Simulation summary

orthorhombic Sr2Zr2O3S3 [Pmmm] by PBE0@PBE => theoretical E_g^dir 2.973 eV
1T-FeCl2, -3% biaxial strain in the (0001) plane, other dimensions held by rev-vdW-DF2 => magnetic moment 1.33 Bohr magnetons per atom; vs expt.: unstrained FeCl2 (R-3m): saturation moment per atom 1.467 μB (single crystal, in a saturating field, 4.2 K, saturation magnetisation above the metamagnetic transition)
hexagonal Ti3Co3Si2Ge [P-6], +2% biaxial strain in the (0001) plane by PBEsol => magnetic moment 0.13 Bohr magnetons per atom
rhombohedral Ge2ZrSnO6 [R3m], +2% biaxial strain in the (10-10) plane, other dimensions held by LAK => theoretical band gap E_g 2.45 eV
orthorhombic WCrO4 [Immm], +4.5% shear strain between [001] and [010] by LDA => magnetic moment 0.00 Bohr magnetons per atom
Ga3AlAs4 [I-42m] by r²SCAN => a 5.670 Å, unit cell dimension c 11.34 Å, mass density 4.882 g/cm3, ⟨d_NN⟩ 2.454 Å, shortest As–neighbor distance in the first coordination shell 2.453 Å, largest As–ligand distance in the first coordination shell 2.456 Å
ZrTi2CoSi4 [Pmm2] by PET-OMat-S (machine-learned potential) => volume per atom 15.1 Å3/atom
monoclinic CoNi7Ge4Si4 [Pm], -1% biaxial strain in the (010) plane by r²SCAN => average DOS within approximately ±0.4 eV of the Fermi level 0.282 states/eV per atom, strain energy 1.366 meV/atom, ⟨σ_∥⟩ (tension positive) -1.926 GPa
rhombohedral B2O3 [R-3c], +1% biaxial strain in the (0001) plane by r2SCAN+rVV10 => a 4.403 Å, unit cell dimension c 17.53 Å, mass density 2.357 g/cm3, ⟨d_NN⟩ 1.371 Å, shortest B–neighbor distance in the first coordination shell 1.371 Å, largest B–ligand distance in the first coordination shell 1.371 Å; vs expt.: unstrained B2O3 (amorphous): density 1812 kg/m³, or 1.812 g/cm³ (298 K)
W2Mo2SSe7 [Pm], +1.5% biaxial strain in the (001) plane by HSE06@PBE => theoretical E_g^dir 1.919 eV
tetragonal ordered ZnGe0.25Si0.75N2 [P-4], +1.6% biaxial strain in the (110) plane, other dimensions held by LDA => strain energy 8.108 meV/atom, ⟨σ_∥⟩ (tension positive) 7.891 GPa
TiSnSi2O8 [Immm] by PBE => orientationally averaged effective hole mass (harmonic average) 1.735 mₑ
trigonal Na3TaSb2O9 [P-3m1] by LDA => volume per atom 11.8 Å3/atom
rocksalt NbN by revTPSS => average DOS within approximately ±0.2 eV of the Fermi level 0.503 states/eV per atom, avg. Fermi velocity v_F 8.023 10⁵ m/s
monoclinic SnZn3Se2Te2 [Pm] by LDA => theoretical band gap E_g 0.00 eV
cubic La2Zr2O7 [Fd-3m], -2.4% uniaxial strain along [001] by PBEsol => electron effective mass m* 0.94 mₑ